First-principles data

When BaSrTi2O6 (BST 50/50) (Cm) (biaxial ε∥ = +1.5%, (001) plane) is calculated with GGA-PBE, the a is 5.765 Å, the cell parameter along the b axis is 5.744 Å, the c lattice constant is 7.876 Å, the ρ is 5.306 g/cm³, the average nearest-neighbor distance ⟨dNN⟩ is 2.054 Å and the distance from strontium to the closest atom in its first coordination shell is 2.647 Å.
When LaAl2Ge2 (P-3m1) (-1.5% biaxial strain in the (0001) plane) is calculated with GGA-PBEsol, the a is 4.210 Å, the c lattice constant is 7.044 Å, the ρ is 5.194 g/cm³, the average nearest-neighbor distance ⟨dNN⟩ is 2.635 Å, the distance from aluminum to the closest atom in its first coordination shell is 2.523 Å and the maximum first-shell Al–neighbour separation r_max is 2.578 Å. Experiment gives unstrained LaAl2Ge2 (P-3m1) a = 4.297, c = 7.013 Å (powder, X-ray diffraction).
We ran LDA on RuCoNi2Si8 (P2/m) and found that its a is 6.637 Å, its cell parameter along the b axis is 3.772 Å, its c lattice constant is 6.639 Å, its ρ is 5.346 g/cm³, its average nearest-neighbor distance ⟨dNN⟩ is 2.300 Å and its conventional unit cell angle β is 110.2 deg.
When InSnTe2 (P4/mmm) (+1% biaxial strain in the (001) plane) is calculated with r²SCAN, the a is 4.510 Å, the c lattice constant is 6.261 Å, the ρ is 6.372 g/cm³, the average nearest-neighbor distance ⟨dNN⟩ is 3.131 Å, the distance from tellurium to the closest atom in its first coordination shell is 3.131 Å and the maximum first-shell Te–neighbour separation r_max is 3.189 Å.
When In4O4SeS (P-6m2) (biaxial ε∥ = +0.5%, (0001) plane) is calculated with r²SCAN, the a is 3.688 Å, the c lattice constant is 13.11 Å, the ρ is 6.820 g/cm³, the average nearest-neighbor distance ⟨dNN⟩ is 2.327 Å, the distance from indium to the closest atom in its first coordination shell is 2.200 Å and the maximum first-shell In–neighbour separation r_max is 2.265 Å.
When NaFeSn2O6 (C2/c) (biaxial ε∥ = -1.6%, (001) plane) is calculated with r²SCAN (remark: not the ground state), the a is 11.33 Å, the cell parameter along the b axis is 8.841 Å, the c lattice constant is 5.852 Å, the ρ is 5.015 g/cm³, the average nearest-neighbor distance ⟨dNN⟩ is 2.010 Å and the distance from iron to the closest atom in its first coordination shell is 2.008 Å.
We ran GGA-PBEsol on Ti3O (P312) (biaxial ε∥ = -2%, (0001) plane) and found that its a is 4.996 Å, its c lattice constant is 14.26 Å, its ρ is 5.160 g/cm³, its average nearest-neighbor distance ⟨dNN⟩ is 2.080 Å, its distance from titanium to the closest atom in its first coordination shell is 2.079 Å and its maximum first-shell Ti–neighbour separation r_max is 2.083 Å. Experiment gives unstrained Ti3O (P312) a = 5.142, c = 14.308 Å (cell quoted from ICSD entry 36055).
When ScCu3In2O6 (C2/m) is calculated with GGA-PBEsol, the a is 5.684 Å, the cell parameter along the b axis is 9.848 Å, the c lattice constant is 6.039 Å, the ρ is 5.806 g/cm³, the average nearest-neighbor distance ⟨dNN⟩ is 1.907 Å and the conventional unit cell angle β is 108.2 deg.
We ran LDA on NiAl4 (C2/m) (at 15 GPa) and found that its a is 8.692 Å, its cell parameter along the b axis is 2.675 Å, its c lattice constant is 6.370 Å, its ρ is 4.367 g/cm³, its average nearest-neighbor distance ⟨dNN⟩ is 2.473 Å and its distance from nickel to the closest atom in its first coordination shell is 2.453 Å.
We ran GGA-PBE on Sr5Ni17Ge8 (Amm2) and found that its a is 4.054 Å, its cell parameter along the b axis is 25.58 Å and its c lattice constant is 9.252 Å.
When W2MoGe3Si3 (Cm) (biaxial ε∥ = +1.5%, (001) plane) is calculated with GGA-PBE, the a is 12.51 Å, the cell parameter along the b axis is 4.717 Å, the c lattice constant is 4.630 Å, the ρ is 9.485 g/cm³, the average nearest-neighbor distance ⟨dNN⟩ is 2.634 Å and the distance from silicon to the closest atom in its first coordination shell is 2.597 Å.
We ran GGA-PBE on Mg3FeB8 (Cmmm) (biaxial ε∥ = +1.5%, (001) plane) and found that its a is 6.848 Å, its cell parameter along the b axis is 10.66 Å, its c lattice constant is 3.018 Å, its ρ is 3.245 g/cm³, its average nearest-neighbor distance ⟨dNN⟩ is 1.970 Å and its distance from boron to the closest atom in its first coordination shell is 1.722 Å.
We ran PBE+U on Rb4Mg3NiF12 (Cmmm) and found that its a is 8.247 Å, its cell parameter along the b axis is 16.49 Å and its c lattice constant is 4.127 Å.
When ZnCdIn4Se8 (C2) (-1% [001] uniaxial strain) is calculated with r²SCAN, the a is 8.239 Å, the cell parameter along the b axis is 11.75 Å, the c lattice constant is 8.173 Å, the ρ is 5.325 g/cm³, the average nearest-neighbor distance ⟨dNN⟩ is 2.561 Å and the distance from selenium to the closest atom in its first coordination shell is 2.482 Å.
When NbWN2Cl2 (Cm) (+2.4% biaxial strain in the (100) plane) is calculated with PBE+D3(BJ), the a is 11.18 Å, the cell parameter along the b axis is 3.150 Å, the c lattice constant is 5.462 Å, the ρ is 6.563 g/cm³, the average nearest-neighbor distance ⟨dNN⟩ is 2.195 Å and the distance from tungsten to the closest atom in its first coordination shell is 1.973 Å.
We ran GGA-PBEsol on Fe2Co4InAl (R-3m) (+2.4% biaxial strain in the (0001) plane) and found that its a is 4.157 Å, its c lattice constant is 19.78 Å, its ρ is 8.236 g/cm³, its average nearest-neighbor distance ⟨dNN⟩ is 2.393 Å, its distance from cobalt to the closest atom in its first coordination shell is 2.357 Å and its maximum first-shell Co–neighbour separation r_max is 3.011 Å.
We ran GGA-PBEsol on Ag4Cu3Sn3 (Amm2) (at 10 GPa) and found that its a is 4.575 Å, its cell parameter along the b axis is 2.936 Å, its c lattice constant is 23.98 Å, its ρ is 10.08 g/cm³, its average nearest-neighbor distance ⟨dNN⟩ is 2.699 Å and its mean Sn-site bond distance (CN = 12) is 2.870 Å.
We ran GGA-PBEsol on K3LiGe4 (Pnma) and found that its a is 7.635 Å, its cell parameter along the b axis is 9.748 Å, its c lattice constant is 12.33 Å, its ρ is 3.003 g/cm³ and its average nearest-neighbor distance ⟨dNN⟩ is 2.892 Å.
When Hf2Ti2C3N (R3m) (at 12 GPa) is calculated with GGA-PBE, the a is 3.130 Å, the c lattice constant is 30.42 Å, the ρ is 9.707 g/cm³, the average nearest-neighbor distance ⟨dNN⟩ is 2.183 Å, the distance from nitrogen to the closest atom in its first coordination shell is 2.208 Å and the maximum first-shell N–neighbour separation r_max is 2.235 Å.
When WMo7N8 (P2/m) (+1% biaxial strain in the (100) plane) is calculated with GGA-PBE, the a is 4.922 Å, the cell parameter along the b axis is 2.886 Å, the c lattice constant is 11.53 Å, the ρ is 9.816 g/cm³, the average nearest-neighbor distance ⟨dNN⟩ is 2.185 Å and the distance from molybdenum to the closest atom in its first coordination shell is 2.179 Å.
We ran GGA-PBE on pseudobrookite magnesium dititanate (biaxial ε∥ = +2%, (001) plane) and found that its a is 3.828 Å, its cell parameter along the b axis is 10.01 Å, its c lattice constant is 9.978 Å, its ρ is 3.474 g/cm³, its average nearest-neighbor distance ⟨dNN⟩ is 1.921 Å and its distance from magnesium to the closest atom in its first coordination shell is 2.048 Å. Experiment gives MgTi2O5 (Cmcm) a = 3.745, b = 9.728, c = 9.99 Å (diffraction, on the paper's own axes). Experiment gives unstrained MgTi2O5 (Cmcm) a density of 3.58 g/cm³.
We ran GGA-PBE on WCrN (P4/nmm) (+1% uniaxial strain along [110]) and found that its a is 2.984 Å, its c lattice constant is 7.307 Å, its ρ is 12.75 g/cm³, its average nearest-neighbor distance ⟨dNN⟩ is 2.061 Å, its distance from chromium to the closest atom in its first coordination shell is 2.025 Å and its maximum first-shell Cr–neighbour separation r_max is 2.025 Å.
When rutile tin(IV) oxide (biaxial ε∥ = +2%, (001) plane) is calculated with GGA-PBE, the a is 4.928 Å, the c lattice constant is 3.202 Å, the ρ is 6.435 g/cm³, the average nearest-neighbor distance ⟨dNN⟩ is 2.091 Å, the distance from oxygen to the closest atom in its first coordination shell is 2.091 Å and the maximum first-shell O–neighbour separation r_max is 2.140 Å. When unstrained SnO2 (cassiterite, P42/mnm) is measured, the density is 7 g/cm³ (synthetic). When unstrained SnO2 (tetragonal, P42/mnm) is measured, a = 4.737, c = 3.185 Å.
When AuScSn2O6 (Pmm2) is calculated with GGA-PBEsol, the a is 3.984 Å, the cell parameter along the b axis is 8.515 Å, the c lattice constant is 3.975 Å, the ρ is 7.086 g/cm³, the average nearest-neighbor distance ⟨dNN⟩ is 2.031 Å and the distance from gold to the closest atom in its first coordination shell is 2.080 Å.